Task: estimate the HSE06 with charge correction, and PBE+U band edges corrected to HSE06 result for the mercury defect in Al16Ga14In6N36.
Answer: luminescence energy 2.03 eV

Task: estimate the r²SCAN+rVV10 result for rock-salt RbI (Fm-3m).
Answer: volume 48.7 Å³ per atom
As measured, it has a volume of 49.47 Å³/atom (diffraction).

Q: What does VASP (PBE) give for Si(111) terminated with 2/3 H and 1/3 As under −2% strain?
A: The grafting energy is -0.222 eV per site, the ionisation potential is 4.60 eV and the electron affinity is 4.24 eV.

Task: estimate the r²SCAN result for the (110) surface of SrPt2Sb2 (P4/nmm).
Answer: surface energy 0.68 J/m²

Task: estimate the r²SCAN result for BaLu2O4 (Fd-3m).
Answer: formation energy -3.53 eV per atom

Task: estimate the r²SCAN result for Gd2Pt8P (Amm2).
Answer: volume 18.0 Å³ per atom

Task: estimate the r²SCAN result for the (10-12) surface of LaNiBi (P63/mmc).
Answer: barrier to splitting gaseous NH3 in r2SCAN 0.00 eV, barrier to splitting adsorbed NH3 in r2SCAN 0.72 eV, transition-state energy for splitting NH3 in r2SCAN -0.16 eV and adsorption energy of whole NH3 in r2SCAN -0.88 eV

Q: What does r²SCAN give for BaLa2Sc2O7 (P42/mnm)?
A: The formation energy is -3.69 eV per atom.

Q: What does r²SCAN+rVV10 give for ZrGeTe3 (R-3)?
A: The magnetic moment is 0.00 μB per atom.

Task: estimate the r²SCAN result for the hydrogen interstitial (H_{i}) in TbAl2 (Fd-3m) (remark: 4f moments left out).
Answer: binding energy of one added H atom -0.11 eV, volume that one added H atom takes up 2.7 Å³ and change of the cell's net moment with one H atom added 0.00 μB

Task: estimate the GGA-PBE result for the (001) surface of KRh2P2 (I4/mmm).
Answer: surface energy 0.31 J/m²

Task: estimate the r²SCAN+rVV10 result for monoclinic As2Se3 (P21/c).
Answer: formation energy -0.14 eV per atom
In experiments on it, the formation enthalpy is -86.11 kJ/mol (powder, 298.15 K, fluorine combustion calorimetry).